Computed values

Q: What does the learned potential PET-MAD, at its own relaxed structure and not DFT's give for cubic As1 Os3 Ti12 (Pm-3m)?
A: The average atomic volume calculated with a machine-learning force field (MLFF) is 15.69 A^3/atom, the ML-potential formation energy E$_{form}$ is -0.380 eV atom⁻¹ and the machine-learning force field (MLFF) energy above rival phases is 120 meV per atom.

Task: estimate the the learned potential PET-MAD, at its own relaxed structure and not DFT's result for tetragonal Al1 Re2 Si1 (P4mm).
Answer: average atomic volume calculated with a machine-learning force field (MLFF) 13.69 A^3/atom, ML-potential formation energy E$_{form}$ -0.261 eV atom⁻¹ and machine-learning force field (MLFF) energy above rival phases 115 meV per atom

Task: estimate the the learned potential PET-MAD, at its own relaxed structure and not DFT's result for trigonal N2 Ta3 (P-31m).
Answer: average atomic volume calculated with a machine-learning force field (MLFF) 12.35 A^3/atom, ML-potential formation energy E$_{form}$ -1.086 eV atom⁻¹ and machine-learning force field (MLFF) energy above rival phases 51 meV per atom

Q: What does the learned potential PET-MAD, at its own relaxed structure and not DFT's give for Li2TiO3 (Immm)?
A: The average atomic volume calculated with a machine-learning force field (MLFF) is 8.54 A^3/atom, the ML-potential formation energy E$_{form}$ is -2.940 eV atom⁻¹ and the machine-learning force field (MLFF) energy above rival phases is 18 meV per atom.
In experiments on Li2TiO3 (C2/c), the volume is 8.86 Å³/atom (diffraction) and the formation enthalpy is -1671 kJ/mol (298.15 K, National Bureau of Standards selected value).

Q: What does the learned potential PET-OMATPES, at its own relaxed structure and not DFT's give for V2WOs (P42/mmc)?
A: The average atomic volume calculated with a machine-learning force field (MLFF) is 14.36 A^3/atom, the ML-potential formation energy E$_{form}$ is -0.252 eV atom⁻¹ and the machine-learning force field (MLFF) energy above rival phases is 64 meV per atom.

Task: estimate the the learned potential PET-MAD, at its own relaxed structure and not DFT's result for rhombohedral Ge3 Ir2 Sb3 (R3).
Answer: average atomic volume calculated with a machine-learning force field (MLFF) 22.73 A^3/atom, ML-potential formation energy E$_{form}$ -0.138 eV atom⁻¹ and machine-learning force field (MLFF) energy above rival phases 157 meV per atom

Q: What does the learned potential PET-MAD, at its own relaxed structure and not DFT's give for PbF3 (R-3)?
A: The average atomic volume calculated with a machine-learning force field (MLFF) is 18.34 A^3/atom, the ML-potential formation energy E$_{form}$ is -2.258 eV atom⁻¹ and the machine-learning force field (MLFF) energy above rival phases is 16 meV per atom.

Q: What does the learned potential PET-MAD, at its own relaxed structure and not DFT's give for orthorhombic Bi1 Na1 O3 (Pnma)?
A: The average atomic volume calculated with a machine-learning force field (MLFF) is 12.92 A^3/atom and the machine-learning force field (MLFF) energy above rival phases is 40 meV per atom.
In the lab, Bi1 Na1 O3 (R-3) shows a volume of 14.30 Å³/atom (diffraction).